DFT results

HSE06 hybrid DFT gives As2 Ba1 Ca2 O8 (space group R-3, rhombohedral) a calculated minimum direct band gap of 6.15 eV, a crystallographic density Dx of 4.64 g/cm³ and a signed distance to the hull of all other phases (positive above) of 29 meV/atom.
r2SCAN meta-GGA gives wolframite nickel tungstate a largest atomic magnetic moment of 1.63 Bohr magnetons, a volume magnetization μ0M of 0.00 T and an energy of the lowest non-ferromagnetic order relative to the ferromagnetic state of -16 meV per magnetic atom. As measured, NiWO4 (P2/c) has an ordered moment of 2.25 μB (for Ni, by neutron diffraction, on a single crystal).